compound  symmetry  case  theory  remark  result  experimental value
Co2Ni2GeSi3  Pm  -3% biaxial strain in the (100) plane  PBEsol  -  largest Si–ligand distance in the first coordination shell 2.670 Å; out-of-plane strain normal to (100) 3.188 %  -
CdZnAsI  P3m1  -  PBEsol+D3(BJ)  -  E_form -0.23 eV per atom  -
ZrNiSi₂  Pmn2₁  -  PBE  -  volume 14.5 Å^3/atom  -
ordered Sn₀.₅Si₀.₅O₂  P2  +2.4% biaxial strain in the (100) plane  PBEsol  -  largest Si–ligand distance in the first coordination shell 1.654 Å; out-of-plane strain normal to (100) -1.621 %  -
SnGeS2  P4/mmm  -  PBE  -  elastic stiffness constant C44 24.44 GPa; Poisson's ratio νH in the Hill approximation 0.238; polycrystalline P-wave velocity 4.773 km/s; S-wave velocity of the polycrystalline material 2.799 km/s; Debye temperature from elastic wave velocities 326.4 K  -
NbMoRu₂  P4/mmm  +1.5% biaxial strain in the (100) plane  PBEsol  -  density of states within about 0.2 eV of the Fermi energy 1.130 states/eV per atom; average in-plane stress (tensile positive) 6.388 GPa  -
fluorite MgF2  Fm-3m  -  PBE  without LO-TO splitting  highest phonon wavenumber at q = 0 (without LO–TO splitting) 384 cm^-1  MgF2 (rutile, P42/mnm): highest zone-centre phonon 511.2 cm⁻¹ (single crystal, 300 K, Raman spectroscopy)
Sc₂TiSiO₇  Cm  -  PBEsol  -  lattice constant a 6.402 Å; unit cell dimension b 8.669 Å; cell parameter along the c axis 4.952 Å; calculated density 3.429 g/cm³; mean nearest-neighbour distance 1.778 Å; angle β between the conventional lattice vectors a and c 101.7 °  -
ordered CsCl₀.₅Br₀.₅  R3̄m  -  PET-OMat-S+D3(BJ) (machine-learned potential)  -  polycrystalline shear modulus in the Voigt-Reuss-Hill approximation 5.64 GPa; modulus of elasticity (Hill average) 14.71 GPa; elastic stiffness constant C11 19.93 GPa; elastic stiffness constant C12 7.05 GPa; elastic stiffness constant C13 10.51 GPa; elastic stiffness constant C33 16.21 GPa  -
TiMoTe₄  P3̄m1  -3% biaxial strain in the (0001) plane  rev-vdW-DF2  -  lattice constant a 3.513 Å; cell parameter along the c axis 28.33 Å; calculated density 7.175 g/cm³; mean nearest-neighbour distance 2.741 Å; min. Mo–1NN distance 2.727 Å; largest Mo–ligand distance in the first coordination shell 2.728 Å  -
hexagonal diamond Si  P63/mmc  -0.75% biaxial strain in the (0001) plane  modified Tersoff (force field)  without LO-TO splitting  highest phonon wavenumber at q = 0 (without LO–TO splitting) 624 cm^-1  unstrained Si (4-layer polytype, P63/mmc): highest zone-centre phonon 516 cm⁻¹ (powder, Raman at room temperature)
NaAgCl2  P4/mmm  +2.4% biaxial strain in the (110) plane  SevenNet-l3i5 (machine-learned potential)  -  elastic strain energy 3.338 meV atom⁻¹; average in-plane stress (tensile positive) 0.928 GPa  -
CsMn₂B₂  I4/mmm  on the lattice of CsMn2P2  PBE  -  mean nearest-neighbour distance 2.376 Å; average B-site bond length (4 nearest neighbors) 2.017 Å  -
ilmenite ZnSnO₃  -  -  PBEsol  -  calculated Eg 1.39 eV  optical gap 3.7 eV (at an unstated temperature, by optical absorption)
CsBiO₃  Pm3̄m  -  PET-OMat-S (machine-learned potential)  -  polycrystalline P-wave velocity 4.614 km/s; S-wave velocity of the polycrystalline material 2.788 km/s; Debye temperature from elastic wave velocities 354.9 K  -
ordered Ge₀.₅Si₀.₅O₂  P4̄2₁m  -  LDA  -  volume 8.5 Å^3/atom  -